According to MS-B86bl, Tl2VCl5Br (I4mm) (remark: doubtful: it includes the strain energy of another functional's geometry) has a formation energy of -0.98 eV/atom.

According to r2SCAN+rVV10, CrAu2 (I4/mmm) (+2.4% uniaxial strain along [001], other dimensions held) has a net magnetic moment of 0.00 μB/atom.

At the HSE level, tetragonal Ba₅As₂OSe (P4/mmm, tetragonal) shows a theoretical band gap of 1.26 eV.

At the DFT-LDA level, triclinic C₁₆H₁₀ZnN₄O₂ (P-1, triclinic) (at 2 GPa) shows a theoretical band gap of 2.36 eV.

At the GGA-PBEsol level, hexagonal MoCoGaC (P6₃mc, hexagonal) shows a shear modulus (Hill average) of 97.32 GPa, a Young's modulus (Hill average) of 252.7 GPa, an energy relative to the P-3m1 structure of -11.61 meV/atom, a Poisson's ratio (Hill average) of 0.298, a longitudinal speed of sound in a polycrystal of 6.329 km/s and a transverse speed of sound in a polycrystal of 3.394 km/s.

At the HSE level, hexagonal CaZnGe (P6₃/mmc, hexagonal) shows a density of states within about 0.2 eV of the Fermi level of 0.104 states/eV per atom, a shear modulus (Hill average) of 44.40 GPa, a Young's modulus (Hill average) of 104.1 GPa, an elastic constant C11 of 151.5 GPa, an elastic constant C12 of 31.60 GPa and an elastic constant C13 of 22.01 GPa.

According to DFT-LDA, AlB2-type CrB₂ (uniaxial [0001] strain of +1%, laterally clamped) has a net magnetic moment of 0.00 μB/atom.

At the PBEsol+DMFT level, monoclinic VAu (P2₁/m, monoclinic) shows a largest lasting moment of a d shell in the paramagnet of 0.356 μB, a largest instantaneous moment of a d shell of 1.961 μB and a mass enhancement of the quasiparticles of 1.331.

According to WC, NiPdSe2 (Pnnm) has a density of states within about 0.2 eV of the Fermi level of 0.556 states/eV per atom.

According to r2SCAN+D3(BJ), trigonal WNb₂S₄Se₂ (P3m1, trigonal) has a density of 5.952 g/cm³, a mean distance to the nearest neighbour of 2.489 Å, a lattice constant a of 3.321 Å, a lattice constant c of 19.15 Å and a mean distance from the Nb site to its 6 nearest neighbours of 2.468 Å.

At the r²SCAN level, cubic NbRu₂Li (Fm-3m, cubic) shows an elastic constant C44 of 60.46 GPa, a Poisson's ratio (Hill average) of 0.350, a longitudinal speed of sound in a polycrystal of 5.600 km/s, a transverse speed of sound in a polycrystal of 2.690 km/s and an elastic Debye temperature of 372.9 K.

At the GGA-PBEsol level, hexagonal Sc₃CuSiS₇ (P6₃, hexagonal) (shear strain of +3.38% between the [1-100] and [11-20] directions) shows an energy relative to the unstrained cell of 2.709 meV/atom and a shear stress of 1.448 GPa.

At the HSE level, MgCdY6Si4 (P4/mmm) shows a formation energy of -0.44 eV/atom.

According to r2SCAN+rVV10, cubic CrAl (Fd-3m, cubic) has a largest spin moment on one atom of 2.832 μB.

At the WC level, VMoSi3C5 (P3m1) shows a density of states within about 0.2 eV of the Fermi level of 0.285 states/eV per atom.

At the rVV10 level, triclinic C₁₀H₁₈Br₂N₄S₂Sn (P-1, triclinic) (+1.2% strain applied along the [010] axis) (remark: doubtful: the cells may differ in a second way, such as a distortion that only some of them made, so their differences needn't come from the stated change) shows a hole mass (harmonic mean over directions) of 4.542 m_e and an energy relative to the unstrained cell of -0.366 meV/atom.

According to vdW-DF3-opt2, 1T-TaTe₂ (P-3m1, trigonal) has a theoretical band gap of 0.00 eV. Experimentally, TaTe2 (C2/m) has a band gap of 0 eV (metallic, no gap).

At the r²SCAN level, monoclinic YSc₄GaN₆ (P2/m, monoclinic) (+1.5% strain applied along the [100] axis) shows a hole mass (harmonic mean over directions) of 0.395 m_e, an energy relative to the unstrained cell of 2.411 meV/atom and a uniaxial stress, positive in tension of 4.673 GPa.

According to optB88-vdW+U+SOC, GdVO4 (P4/nbm) has a largest spin moment on one atom of 6.795 μB and a largest orbital moment on one atom, in size of 0.008 μB.

According to WC, orthorhombic NbWIrCu (Pmm2, orthorhombic) (remark: doubtful: it includes the strain energy of another functional's geometry) has a formation energy of -0.12 eV/atom.

At the r²SCAN level, orthorhombic Ni₅In₃ (Cmmm, orthorhombic) shows a longest distance from Ni to its first shell of neighbours of 2.828 Å.

According to MACE-MPA-0 (machine-learned potential), orthorhombic TiMoPdSi₃ (Amm2, orthorhombic) has a volume of 14.9 Å³/atom.

According to r2SCAN+rVV10, monoclinic CrV₃P₄ (Pm, monoclinic) ((001) biaxial strain, ε = +1%) has a density of states within about 0.2 eV of the Fermi level of 0.523 states/eV per atom.

At the HSE level, tetragonal In₄GeS₃ (I4/mmm, tetragonal) (remark: doubtful: it includes the strain energy of another functional's geometry) shows a formation energy of -0.32 eV/atom.